| Compound | Space group | Case | Functional | Remark | Highest optical phonon frequency at Γ [1/cm] | observed |
|---|---|---|---|---|---|---|
| trigonal SnSrSO6 | #149 | - | PBEsol | without LO-TO splitting | 723 | - |
| monoclinic ordered CuGaSe0.5Te1.5 | #5 | -3.6% isotropic strain within the (001) plane | HSE06 | without LO-TO splitting | 243 | - |
| tetragonal GaCu2PSe4 | #121 | at the lattice parameters of Cu2GaAsSe4 | r2SCAN | without LO-TO splitting | 239 | - |
| orthorhombic Al2MgSe4 | #66 | - | MACE-MPA-0 (machine-learned potential) | without LO-TO splitting | 399 | - |
| tetragonal In2Zn2FePdTi2 | #115 | - | PET-OMat-S (machine-learned potential) | without LO-TO splitting | 246 | - |
| rhombohedral ordered Ge0.3Si0.7 | #160 | - | MACE-MPA-0 (machine-learned potential) | without LO-TO splitting | 413 | Ge0.3Si0.7 (alloy, Fd-3m): highest zone-centre phonon = 499 cm⁻¹ (film, Raman) |
| tetragonal ScAgGeS4 | #82 | - | PET-OMAD-S (machine-learned potential) | without LO-TO splitting | 375 | - |
| NaBa2AgBr6 | R3 | at 0.5 GPa | r2SCAN | without LO-TO splitting | 176 | - |
| cubic CrGe4 | #229 | - | MACE-MPA-0 (machine-learned potential) | without LO-TO splitting | 253 | - |
| orthorhombic Pd5Hf | #65 | - | HSE06 | without LO-TO splitting | 201 | - |
| monoclinic AlGaSSe2 | #9 | -4.5% isotropic strain within the (001) plane | PBE0-1/3 | without LO-TO splitting | 511 | - |
| TaMn2 | I4/mmm | - | PBEsol | without LO-TO splitting | 303 | - |
| rhombohedral MoV2TaO6 | #146 | P = 5 GPa | r2SCAN | doubtful; without LO-TO splitting | 706 | - |
| rhombohedral In2Al2PBi3 | #160 | - | PET-OMAD-S (machine-learned potential) | without LO-TO splitting | 393 | - |
| monoclinic MoNbTi6Ge4 | #12 | - | PET-OMat-S (machine-learned potential) | without LO-TO splitting | 306 | - |
| orthorhombic Al3Au5CuZr3 | #44 | - | PET-OMat-S (machine-learned potential) | without LO-TO splitting | 234 | - |
| Na2HgSnSSe3 | Cm | - | r2SCAN | without LO-TO splitting | 326 | - |
| orthorhombic In4N2AsSb | #25 | - | r2SCAN | without LO-TO splitting | 431 | - |
| PTeS | C2/m | - | PBEsol | without LO-TO splitting | 478 | - |
| Cu2ZnSnSe4 | I-42m | -1.6% uniaxial strain along [110] | r2SCAN | without LO-TO splitting | 230 | unstrained Cu2ZnSnSe4 (I-4): highest zone-centre phonon = 236 cm⁻¹ (powder, Raman) |
| TaRhCu4 | F-43m | - | PBEsol | without LO-TO splitting | 401 | - |
| ScNiAs | F-43m | - | PET-OMat-S (machine-learned potential) | without LO-TO splitting | 263 | - |
| tetradymite (Bi2Te2S) | #166 | +3.6% shear, axes [11-20] and [0001] | r²SCAN+rVV10 | without LO-TO splitting | 204 | - |
| BSi2As | I-42d | - | PBEsol | without LO-TO splitting | 743 | - |
| trigonal Al2InAs2Sb | #156 | - | PBEsol+D3 | without LO-TO splitting | 367 | - |
| K2NiF4-type Ca2SiO4 | #139 | +1% isotropic strain within the (100) plane | PBE0 | without LO-TO splitting | 761 | - |
| CaAgSb | P63mc | - | PBEsol | without LO-TO splitting | 218 | - |
| CaPtCuGe2 | I-4m2 | - | SevenNet-0 (machine-learned potential) | without LO-TO splitting | 202 | - |
| Sc5Nb2O12 | C2/m | -0.5% biaxial strain in the (100) plane | r2SCAN | without LO-TO splitting | 793 | - |
| tetragonal InZnSr4 | #123 | - | LDA | without LO-TO splitting | 134 | - |
| trigonal GeSSe | #164 | at the lattice parameters of HfSSe | rVV10 | without LO-TO splitting | 307 | - |
| rhombohedral Sn4CuPd2 | #166 | - | r2SCAN | without LO-TO splitting | 214 | - |